Lattice constant c: theory against experiment

TmPO4 (I41/amd). Experiment gives 5.994 Å (zircon), 5.98 Å (xenotime, single crystal, single-crystal X-ray diffraction) and 5.986 Å (tetragonal). Calculations give 5.92 Å with r2SCAN0, 5.99 Å with PBE, 5.886 Å with LDA, 5.932 Å with PBEsol, 5.938 Å with r2SCAN+D4, 5.902 Å with HSEsol, 5.939 Å with HSE06 and 5.96 Å with vdW-DF-cx.

downeyite (SeO2). Measurements give 5.06 Å (selenolite) and 5.061 Å (286 K, diffraction). Calculations give 5.078 Å with PBEsol, 5.076 Å with PBE0, 5.11 Å with vdW-DF3-opt2, 5.31 Å with BLYP, 5.208 Å with PBE, 5.186 Å with rVV10, 4.99 Å with LDA and 5.08 Å with HSE06.

Ti2Ga (P63/mmc). Experiment gives 5.5 Å (Ni2In type, approximate composition, X-ray diffraction) and 5.501 Å (B8_2 (Ni2In type)). Calculations give 5.308 Å with LDA, 5.467 Å with r2SCAN, 5.489 Å with PBE0, 5.45 Å with r2SCAN+D4, 5.387 Å with PBEsol, 5.468 Å with PBE, 5.524 Å with BLYP and 5.332 Å with revPBE+D3.

Cu2CdGeTe4 (I-42m). Experiment gives 11.913 Å (stannite, 300 K), 11.96 Å (tetragonal, XRD), 11.919 Å (tetragonal, X-ray diffraction) and 11.906 Å (tetragonal, XRD). Calculations give 12.02 Å with HSE06, 12 Å with r2SCAN and 11.89 Å with PBEsol.

LiOH (P4/nmm). In the lab it is 4.334 Å (red PbO type), 4.35 Å (tetragonal) and 4.348 Å. Calculations give 4.278 Å with optB88-vdW, 3.863 Å with revPBE+D3, 4.28 Å with r2SCAN, 4.243 Å with rVV10, 4.285 Å with PBEsol, 4.273 Å with vdW-DF3-opt2, 4.556 Å with PBE0 and 4.067 Å with LDA.

CaI2 (P-3m1). Measurements give 6.964 Å (hexagonal), 6.96 Å (diffraction) and 6.974 Å. Calculations give 7.721 Å with HSE06, 7.055 Å with r2SCAN+D4, 6.761 Å with LDA, 7.864 Å with PBE, 7.71 Å with PBE0, 7.25 Å with r2SCAN, 7.14 Å with vdW-DF2 and 7.245 Å with r2SCAN0.

LuOBr (P4/nmm). Measurements give 8.354 Å. Calculations give 8.57 Å with r2SCAN, 8.33 Å with r2SCAN+D3(BJ) and 8.503 Å with PBEsol.

Y2Ni7 (R-3m). In the lab it is 36.26 Å (Gd2Co7 type), 36.23 Å (Gd2Co7 type, powder) and 36.189 Å (3-layer polytype, polycrystal, powder XRD). Calculations give 35.92 Å with r2SCAN.